compound	space group	system	method	remark	result	observed
HgMg$_2$O$_3$	Cm	-	GGA-PBE	-	calculated density 5.909 g/cm^3; mean nearest-neighbor separation 2.020 Å; unit-cell parameter a 12.13 Å; b-axis length 3.398 Å; unit-cell edge length c 8.350 Å; ∠(a, c) of the conventional cell 104.0 degrees	-
ordered Sn$_{0.25}$Si$_{0.25}$Ge$_{0.5}$	R$\bar{3}$m	(0001) biaxial strain, ε$_∥$ = +2.25%, ε$_⊥$ = 0	TPSS	-	density of states N(E) averaged over approximately E$_F$ ± 0.2 eV 0.152 states/eV per atom	-
Ge$_{13}$Si	R3m	-	PBEsol0	-	calculated bandgap 1.32 eV	-
Ti$_4$GaC$_2$Bi	P$\bar{6}$m2	-	PET-OMat-S (machine-learned potential)	-	minimum optical phonon frequency ω$_{min}$ at the Γ point (imaginary modes negative) 63.71 cm⁻¹	-
KLaZr$_2$O$_6$	I$\bar{4}$2m	-	r²SCAN	-	unit-cell parameter a 5.746 Å; unit-cell edge length c 8.416 Å; calculated density 5.455 g/cm^3; mean nearest-neighbor separation 2.203 Å; minimum first-shell coordination distance d$_{min}$ of Zr 2.099 Å; longest Zr bond length in the first coordination shell 2.104 Å	-
In$_3$B$_5$As$_8$	Pm	-	DFT-LDA	-	density of states N(E) averaged over approximately E$_F$ ± 0.4 eV 0.256 states/eV per atom	-
NbTi$_3$O$_8$	C2/m	(001)-plane biaxial strain: -1%	GGA-PBEsol	-	strain energy E$_s$ 2.040 meV atom⁻¹; direction-averaged in-plane stress σ$_{ip}$ (positive for tension) -2.917 GPa	-
Ti2NbVN4	C2/m	-	GGA-PBEsol	-	unit-cell parameter a 9.921 Å; b-axis length 2.987 Å; unit-cell edge length c 5.163 Å; calculated density 6.514 g/cm^3; mean nearest-neighbor separation 2.062 Å; ∠(a, c) of the conventional cell 99.94 degrees	-
ordered W$_{0.25}$Mo$_{0.75}$SeTe	Imm2	(010) biaxial strain, ε$_∥$ = +2.25%, ε$_⊥$ = 0	rVV10	doubtful	strain energy E$_s$ 12.11 meV atom⁻¹	-
ordered Ga$_{0.5}$Al$_{0.5}$Sb	Cm	+3% [010] uniaxial strain	PET-OMat-S+D3(BJ) (machine-learned potential)	-	V/N 29.4 A^3/atom	-
W$_6$HgSiSe$_6$	P$\bar{6}$	-	r²SCAN	doubtful: it includes the strain energy of another functional's geometry	formation energy -0.03 eV atom⁻¹	-
rock-salt TaC	-	-	DFT-LDA	-	V/N 10.7 A^3/atom	volume = 11.04 Å³/atom (diffraction)
chalcopyrite BeSiN$_2$	I$\bar{4}$2d	+2.4% strain along [001], no Poisson relaxation	PET-OMat-S+D3(BJ) (machine-learned potential)	-	strain energy E$_s$ 6.039 meV atom⁻¹; uniaxial stress (+ tensile, − compressive) 9.606 GPa	-
Sb$_2$Te$_3$	R$\bar{3}$m	-	PBEsol+D3(BJ)	-	V/N 29.7 A^3/atom	volume = 31.97 Å³/atom (302 K, diffraction)
CoIr$_2$	P$\bar{3}$m1	(0001)-plane biaxial strain: +1%	GGA-PBEsol	doubtful	magnetization M 0.54 μB/atom	-
Fe$_2$Co	R32	(0001)-plane biaxial strain: -0.75%	GGA-PBEsol	-	unit-cell parameter a 4.167 Å; unit-cell edge length c 11.61 Å; calculated density 9.743 g/cm^3; mean nearest-neighbor separation 2.381 Å; minimum first-shell coordination distance d$_{min}$ of Fe 2.380 Å; longest Fe bond length in the first coordination shell 2.408 Å	-
Cd3Hg3S5Se	P3m1	-1% biaxial strain in the (0001) plane	r²SCAN	-	unit-cell parameter a 4.172 Å; unit-cell edge length c 20.79 Å; calculated density 6.246 g/cm^3; mean nearest-neighbor separation 2.560 Å; minimum first-shell coordination distance d$_{min}$ of S 2.543 Å; longest S bond length in the first coordination shell 2.567 Å	-
ordered Zn$_{0.5}$Hg$_{0.5}$S$_{0.5}$Te$_{0.5}$	R3m	-	PET-OMAD-S (machine-learned potential)	-	V/N 26.5 A^3/atom	-
Ba3HfZr2O9	Cmmm	-	SevenNet-l3i5 (machine-learned potential)	-	formation energy -3.28 eV atom⁻¹	-
K$_2$MnS$_2$	Ibam	+0.8% [100] uniaxial strain	MACE-MPA-0+D3(BJ) (machine-learned potential)	-	V/N 26.8 A^3/atom	unstrained K2MnS2 (Ibam): volume = 27.06 Å³/atom (diffraction)
KCo2Zn9	P6/mmm	-	DFT-LDA	without LO-TO splitting	highest Γ-point phonon frequency 346 cm⁻¹	-
ordered Hf$_{0.5}$Ti$_{0.5}$NbO$_4$	Pm	under an applied pressure of 2 GPa	r²SCAN	-	density of states N(E) averaged over approximately E$_F$ ± 0.4 eV 0.432 states/eV per atom	-
TiSi2C3	I-4m2	-1% biaxial strain in the (001) plane	GGA-PBE	-	V/N 11.3 A^3/atom	-
K3Cl2Br	P-6m2	-	HSE	-	calculated bandgap 5.47 eV	-